[DFT-r2SCAN] GaAsP2Se6 [P21] (remark: doubtful: it includes the strain energy of another functional's geometry): formation energy = -0.09 eV per atom
[DFT-PBEsol] tetragonal Fe5Co3Pt2 [#123], -1% (001) biaxial strain: strain normal to the (001) plane = 1.393 %
[DFT-PBE] tetragonal LaNiBN [#129], +1.6% (110) biaxial strain: theoretical band gap = 0.00 eV; vs expt.: unstrained LaNiBN (P4/nmm): band gap 0 eV (a metal, no gap)
[DFT-PBE] rhombohedral ordered In0.25Ga0.25Sc0.5N [#160], +1.5% (0001) biaxial strain: volume = 14.6 Å³ per atom
[PET-OMat-S (machine-learned potential)] trigonal Zn3SSeTe [#156], +1.5% (0001) biaxial strain: energy relative to the unstrained cell = 3.493 meV/atom, mean in-plane stress, positive in tension = 1.512 GPa
[DFT-PBE] CdPbAs2 [P-4m2], at 2 GPa: volume = 29.8 Å³ per atom
[SCAN] monoclinic ordered PbGe0.5Si0.5O4 [#6]: electron effective mass = 0.28 electron masses
[DFT-PBEsol] rhombohedral YSc2InN4 [#160], (0001)-plane biaxial strain: -3.6%, cell clamped out of plane: mean distance to the nearest neighbour = 2.232 Å, shortest distance from In to its first shell of neighbours = 2.260 Å, longest distance from In to its first shell of neighbours = 2.282 Å
[DFT-PBEsol] monoclinic Ta3VO10 [#6]: lattice constant a = 3.879 Å, lattice constant b = 3.790 Å, lattice constant c = 12.72 Å, density = 6.696 g/cm³, mean distance to the nearest neighbour = 1.859 Å, β of the conventional cell = 90.23 °
[DFT (LDA)] α-cesium chloride [#221], at 1 GPa: mean electronic relative permittivity = 3.253, long-wavelength refractive index (mean over directions) = 1.804, birefringence (extraordinary less ordinary index) = 0.000; vs expt.: CsCl (Pm-3m) at ambient pressure: electronic permittivity 2.62; CsCl (cubic, Pm-3m) at ambient pressure: refractive index 1.6418 (at 589 nm, 298 K)
[DFT-PBEsol] tetragonal Cs2HgF4 [#139]: formation energy = -2.22 eV per atom
[MACE-MPA-0 (machine-learned potential)] rhombohedral Li2NbBiO6 [#146]: volume = 12.4 Å³ per atom
[PBE+D3(BJ)] NbWS3Te [Pmm2], +0.8% uniaxial strain along [001]: lattice constant a = 3.288 Å, lattice constant b = 12.56 Å, lattice constant c = 5.714 Å, density = 7.041 g/cm³, mean distance to the nearest neighbour = 2.476 Å, shortest distance from Te to its first shell of neighbours = 2.721 Å
[MACE-MPA-0 (machine-learned potential)] rhombohedral RuCo2NiSi4 [#166], -2.4% uniaxial deformation along [11-20]: volume = 11.2 Å³ per atom
[GFN1-xTB (tight binding)] C [R-3m], -3% biaxial strain in the (0001) plane (remark: without LO-TO splitting): highest zone-center phonon = 1704 cm⁻¹; vs expt.: unstrained C (diamond, Fd-3m): highest zone-centre phonon 1332 cm⁻¹ (single crystal, Raman)
[EAM (force field)] orthorhombic PtNiAgCu5 [#25]: volume = 12.6 Å³ per atom
[DFT-PBE] trigonal ordered Cd0.5Zn0.5Se [#156]: density = 5.230 g/cm³, mean distance to the nearest neighbour = 2.538 Å, lattice constant a = 4.207 Å, lattice constant c = 6.954 Å, mean distance from the Se site to its 4 nearest neighbours = 2.590 Å
[DFT-r2SCAN] orthorhombic germanium monoxide (GeO) [#36] (remark: doubtful: it includes the strain energy of another functional's geometry): formation energy = -1.03 eV per atom; vs expt.: GeO (phase not stated): formation enthalpy -1.29 eV/atom (anhydrous black form)
[r²SCAN+D3(BJ)] Sb2O3 [Fd-3m]: volume = 16.9 Å³ per atom; vs expt.: volume 17.17 Å³/atom (diffraction)
[PBE+D3(BJ)] hexagonal ordered W0.5Mo0.5S2 [#187], uniaxial [11-20] strain of +2%, laterally clamped: mean distance to the nearest neighbour = 2.401 Å, shortest distance from W to its first shell of neighbours = 2.405 Å, longest distance from W to its first shell of neighbours = 2.418 Å
[DFT-PBEsol] trigonal ordered GaTe0.25Se0.75 [#156], +0.5% uniaxial deformation along [0001]: theoretical smallest direct gap = 0.399 eV
[DFT (LDA)] TiReSi [P-62m], +3% uniaxial strain along [0001]: density of states within about 0.2 eV of the Fermi level = 0.274 states/eV per atom
[DFT-PBE] monoclinic MgZn5O6 [#8]: hole mass (harmonic mean over directions) = 0.586 m_e
[DFT-PBE] orthorhombic Mn3CoNi4 [#65], -0.8% (001) biaxial strain: largest spin moment on one atom = 3.401 μB, energy relative to the unstrained cell = 1.539 meV/atom, mean in-plane stress, positive in tension = -2.363 GPa
[MACE-MPA-0 (machine-learned potential)] ordered HfSe0.25S0.75Te, two-dimensional crystal, in-plane strain: +2%, biaxial: energy relative to the unstrained cell = 6.304 meV/atom, mean in-plane stress, positive in tension = 1.146 N/m
[DFT-PBE] tetragonal ordered Sc0.5In0.5N [#123], at 1.5 GPa: change in volume = -0.826 %
[DFT-PBEsol] orthorhombic WMoRuCo [#47]: volume = 13.6 Å³ per atom
[HSEsol] In2GaN3 [P3m1]: theoretical band gap = 1.01 eV
[DFT-PBE] cubic ordered MnHg0.5Cd0.5 [#225], +1.2% uniaxial deformation along [111]: magnetic moment = 0.00 μB per atom
[GW (G0W0@PBE)] CaCd2P2 [P-3m1], at 1.5 GPa: theoretical smallest direct gap = 1.518 eV; vs expt.: CaCd2P2 (P-3m1) at ambient pressure: band gap 1.58 eV (powder, photoluminescence)
[DFT-PBE] cubic Mn6Ni8Au8Si7 [#225]: magnetic moment = 0.84 μB per atom
[DFT-PBEsol] orthorhombic Al3P2As [#44], +2% uniaxial deformation along [001]: static dielectric constant = 11.0